DD-r2SCANH predicts that MgTiN₂ in R3̄m has a calculated band gap of 1.2 eV. r²SCAN gives HoIrSi in Pnma a density of 12.12 g/cm³, an energy above competing phases of -32 meV/atom and a states at Fermi level of 0.33 per eV per atom. r2SCAN+rVV10 gives CuInSnS₄ in Imma an energy of the cheapest swap of two unlike atoms of 0.06 eV. r²SCAN gives SrSc₁₇B₃₆ in R3̄m a bulk modulus of 188 GPa. a hybrid's calculation of manganese's light (HSE06 ΔSCF on r2SCAN+U's structure, scaled to measurement) predicts that K2ZnAlF7 in Imma has an energy of Mn²⁺'s emission of 2.293 eV. r2SCANh predicts that CrCd₇Si₈As₄P₁₂ in P1 has a largest atomic moment of 3.38 μB and a magnetisation of 0.00 T. r²SCAN gives LaPtTlH₂ in P6₃/mmc a formation energy of -0.7 eV per atom. r2SCAN+U predicts that Li₃Ti₂V₃O₁₀ in C2/m has a volume of 10 Å³ per atom. r2SCAN+rVV10, against HSE06's band edges predicts that copper substituting for germanium (Cu_Ge) in orthorhombic GeS in Pnma has a defect's deepest level, from the nearer band edge of 0.05 eV. r²SCAN predicts that Pt₅AgAs in P4/mmm has a bulk modulus of 207 GPa. r²SCAN predicts that Li₃Cu₇P₄ in R3m has a formation energy of -0.3 eV per atom. the study of doping limits (r2SCAN, against HSE06's band edges) predicts that Ga4TiO8 in C2/m has a n-type doping limit below the conduction-band bottom of 0.25 eV and a p-type doping limit above the valence-band top of 2.15 eV. r2SCAN+rVV10 gives the (531) surface of (NH4)2PtCl6 in Fm-3m (remark: perhaps lowered by a distortion) a surface energy of 0.3 J/m². r²SCAN gives SmAuCd in P6̄2m an energy of the cheapest swap of two unlike atoms of 0.48 eV. r²SCAN gives Ga₈Al₇BiAs₈P₈ in P1 an electronic permittivity by r2SCAN of 10.56. r²SCAN predicts that Sr2BeO3 in Cmce has a density of 4.85 g/cm³, an energy above competing phases of 16 meV/atom and a cohesive energy of 5.61 eV/atom.